Computed values

| compound | space group | case | measured | method | calculated VBM–CBM gap [eV] |
|---|---|---|---|---|---|
| LiBaAl₃N₄ | No. 84 | - | - | DD-r2SCANH with spin-orbit coupling | 4.2 |
| CsNaLu₂Te₄ | No. 63 | - | - | HSE06 hybrid DFT | 1.8 |
| Hf3NbC3N | Pm-3m | - | - | r2SCAN meta-GGA | 0.0 |
| RbTaSe2 | P63/mmc | - | - | DD-r2SCANH with spin-orbit coupling | 1.2 |
| HgW₇Si₁₄N₂₈ | No. 174 | - | - | HSE06 hybrid DFT | 2.7 |
| MnIn17Ga18As35Se | Pm | - | - | r2SCAN+rVV10 | 0.4 |
| ZrSn2O6 | Cmmm | - | - | HSE06 hybrid DFT | 3.4 |
| AlCrF₆ | No. 148 | - | - | r2SCAN meta-GGA | 3.4 |
| Na₃SiTe₃ | No. 14 | - | - | HSE06 hybrid DFT | 2.7 |
| Ga₇BN₈ | No. 25 | without spin polarization | - | HSE06 hybrid DFT | 3.2 |
| Cu₅InSi₂Se₈ | No. 5 | - | - | r2SCANh | 1.1 |
| InRe₃N₆ | No. 189 | - | - | HSE06 hybrid DFT | 0.3 |
| zinc blende CdS | - | - | band gap 2.5 eV | HSE06 hybrid DFT | 2.1 |
| Ti29N31 | P-1 | - | - | r2SCAN meta-GGA | 0.0 |
| Ca12Ti11H2O33 | P1 | - | - | r2SCAN+U | 2.5 |
| Ag₁₆Al₁₆GeSe₂₃S₈ | No. 3 | - | - | r2SCANh | 1.3 |